First-principles data

KTaO3 [R-3], (11-20) surface, 8.1 Å film; HISS; calculated minimum direct band gap: 6.635 eV [lab value: bulk KTaO3 (Pm-3m): smallest direct gap = 4.35 eV (single crystal, spectroscopic ellipsometry)]
Li2O [Pnma]; HSE12s; calculated minimum direct band gap: 7.871 eV
LiTaCoGa [F-43m, no. 216]; HISS; calculated minimum direct band gap: 2.218 eV
AlSCl [P3m1, no. 156]; HSE06+D3; calculated minimum direct band gap: 5.176 eV
CsTiO6I [P312, no. 149], (11-20) surface plane, thickness t = 10.4 Å; DFT (r2SCAN); calculated minimum direct band gap: 2.602 eV
CaSn2S3 [I4/mmm, no. 139], (110) surface plane, thickness t = 5.7 Å; hybrid DFT (HSE06); calculated minimum direct band gap: 2.342 eV
Hg2Zn3Te5 [Cm, no. 8], (010) surface plane, thickness t = 4.4 Å; HSEsol; calculated minimum direct band gap: 2.553 eV
Sr3PbTe4 [P4/mmm, no. 123], (110) surface plane, thickness t = 9.8 Å; r2SCAN+rVV10; calculated minimum direct band gap: 1.653 eV
BaSrSi [F-43m, no. 216], (110) surface plane, thickness t = 5.5 Å; r2SCAN+SOC; calculated minimum direct band gap: 0.512 eV
Cs2PbSn2Te4 [C2/m, no. 12], (010) surface plane, thickness t = 6.6 Å; hybrid DFT (HSE06); calculated minimum direct band gap: 1.552 eV
Na2HgF4 [C2/m, no. 12], (001) surface plane, thickness t = 5.1 Å; hybrid DFT (HSE06); calculated minimum direct band gap: 4.525 eV
cadmium dibromide (CdBr2) [R-3m, no. 166], 2D slab, 2 layers thick; HSE06+D3; calculated minimum direct band gap: 4.328 eV; direction-averaged hole mass m_h (harmonic mean): 1.085 m₀
Hf2SnS4Se2 [Cm, no. 8], 2D slab, 1L; HSE06+D3; calculated minimum direct band gap: 2.171 eV
Mg2CdZn2Te5 [I-4m2]; hybrid DFT (HSE06); calculated minimum direct band gap: 2.239 eV
potassium hexafluoroarsenate(V) (KAsF6) [C2/m, no. 12], (001) surface plane, thickness t = 16.8 Å; HSE12; calculated minimum direct band gap: 9.075 eV
SnHg3Se4 [I-42m, no. 121], (100) surface plane, thickness t = 12.5 Å; DFT (r2SCAN); calculated minimum direct band gap: 0.698 eV
In2Ga2PSb3 [P3m1, no. 156], (11-20) surface plane, thickness t = 10.8 Å; r2SCAN+D3(BJ)-ATM; calculated minimum direct band gap: 1.116 eV
lithium hexahydridoplatinate(IV) (Li2PtH6) [Fm-3m, no. 225]; HISS; calculated minimum direct band gap: 6.186 eV
Cu2CdGeS3Te [Cm], (010) surface, 15.8 Å film; DFT (PBEsol); calculated minimum direct band gap: 0.784 eV
Sn2GeSi2 [C2/m, no. 12], (100) surface plane, 10.4 Å slab, dangling bonds saturated with H; hybrid DFT (HSE06); calculated minimum direct band gap: 0.625 eV
FrScSe2 [P63/mmc, no. 194], (11-20) surface plane, thickness t = 8.0 Å; hybrid DFT (HSE06); calculated minimum direct band gap: 2.783 eV
stannous sulfide (SnS) [P4/nmm, no. 129], (100) surface plane, thickness t = 10.4 Å; HISS; calculated minimum direct band gap: 1.147 eV [lab value: bulk SnS (Pnma): smallest direct gap = 1.23 eV (20 K, photoreflectance)]
MgPb3S2Se2 [R-3m, no. 166], (10-10) surface plane, thickness t = 4.7 Å; r2SCAN+rVV10; calculated minimum direct band gap: 1.924 eV
CsLiCdTe2 [I-4m2, no. 119]; mBEEF; calculated minimum direct band gap: 2.105 eV